| crystal | space group | case | expt. | theory | result |
|---|---|---|---|---|---|
| Ag8Au3 | C2/m | - | - | r2SCAN meta-GGA | volume 17.3 Å³ per atom |
| AgCuZnSiTe4 | I-4 | - | - | r2SCAN+rVV10 | lattice thermal conductivity along a at 300 K by the Boltzmann equation in r2SCAN 2.98 W/(m K); lattice thermal conductivity along b at 300 K by the Boltzmann equation in r2SCAN 2.98 W/(m K); lattice thermal conductivity along c at 300 K by the Boltzmann equation in r2SCAN 2.34 W/(m K); free path beyond which half of the heat is carried at 300 K by the Boltzmann equation in r2SCAN 69.2 nm; mean lattice thermal conductivity with one isotope of each element at 300 K by the Boltzmann equation in r2SCAN 2.81 W/(m K); share of the heat-carrying phonons' scattering that is by four-phonon collisions at 300 K by the Boltzmann equation in r2SCAN 17.2 % |
| Mg2CdTeSe2 | Cmc2_1 | - | - | phonons at Γ and the response to a field (r2SCAN+rVV10) | static permittivity, as AMSET was given it 7.9; polar phonon's effective energy 30 meV |
| Ba8Rh2H | C2/m | (20-1) face | - | r2SCAN+rVV10 | surface energy 0.41 J/m² |
| CCl2F2 | Fdd2 | - | - | HSE06 hybrid DFT | theoretical band gap 7.23 eV |
| BaCo2Ge2 | I4/mmm | - | - | DFT (PBEsol) | density 7.07 g/cm³; energy above competing phases 1 meV/atom; states at Fermi level 0.34 per eV per atom |
| Mg2NiIn8 | P4/mmm | - | - | phonons alone in r2SCAN, at 300 K | mean free path of electrons at 300 K in r2SCAN, with any correction for spin-orbit coupling 7.2 nm; phonon-limited resistivity at 300 K 16.61 μΩ cm |
| PbSc2Te4 | C2/m | - | - | strained cells' stresses (r2SCAN+rVV10) | longitudinal modulus, as AMSET was given it 67 GPa |
| SrAs2O6 | P-31m | - | - | Boltzmann equation in r2SCAN | share of the lattice thermal conductivity that is tunnelling between modes at 300 K by the Boltzmann equation in r2SCAN 2.00 %; ratio of the lattice thermal conductivity in r2SCAN at 300 K in the best direction to that in the worst 2.41; lattice thermal conductivity in r2SCAN at 300 K in the worst direction 6.77 W/(m K); mean width of the phonons, as a share of their frequency, in r2SCAN at 300 K 1.0 %; mean lattice thermal conductivity at 300 K by the Boltzmann equation in r2SCAN 13.12 W/(m K) |
| Co3Ga2Ge | Cmmm | - | - | r2SCAN meta-GGA | density 9.20 g/cm³; energy above competing phases 56 meV/atom; cohesive energy 4.06 eV/atom; states at Fermi level 0.34 per eV per atom |
| ScV2O6 | Cm | - | - | r2SCAN+U, with HSE06's ε∞ | static dielectric constant 15.5 |
| CsKTiO3 | C2/c | - | - | r2SCAN, of the electrons alone, at long wavelengths | birefringence 0.200; refractive index 1.817 |
| AgAlTeS | Cc | - | - | r2SCAN+rVV10 | volume 25.2 Å³ per atom |
| Ru7Ge | Cmmm | - | - | r2SCAN meta-GGA | magnetic moment 0.00 μB per atom |
| Sc2PdCu2 | I4/mmm | - | - | r2SCAN meta-GGA | magnetic moment 0.00 μB per atom |
| K2ZrO3 | Pnma | - | - | r2SCAN meta-GGA | theoretical band gap 4.38 eV |
| Cu2ZnSiS4 | Pc | - | - | r2SCAN+rVV10 | formation energy -0.69 eV per atom |
| Ca2FeTaO6 | P2_1/m | - | - | r2SCAN meta-GGA | density 5.85 g/cm³; energy above competing phases 13 meV/atom; cohesive energy 6.31 eV/atom |
| Mg4In3 | Immm | (112) face | - | r2SCAN meta-GGA | work function 3.82 eV |
| Sc4ZrO | C2/c | (20-1) face | - | r2SCAN meta-GGA | surface energy 1.41 J/m² |
| CuHg2AlS4 | I-4 | - | - | HSE06 hybrid DFT | theoretical least direct gap 1.38 eV |
| Lu2O3 | Ia-3 | - | volume = 14.04 Å³/atom (diffraction) | HSE06 hybrid DFT | volume 14.0 Å³ per atom |
| Ge2Te3 | R-3m | - | - | HSE06 with spin-orbit coupling | band gap by HSE06 with spin-orbit coupling 0.00 eV; inversion energy by HSE06 (negative if inverted) -0.91 eV; topological band gap by HSE06 0.00 eV |
| Ca3IrSi3 | Cmcm | - | - | r2SCAN meta-GGA | coherence length without defects in r2SCAN 3626 nm; London penetration depth without defects in r2SCAN 77 nm; product of λ and the phonons' mean square energy in r2SCAN 222 meV²; logarithmic mean energy of the phonons that couple 20.8 meV |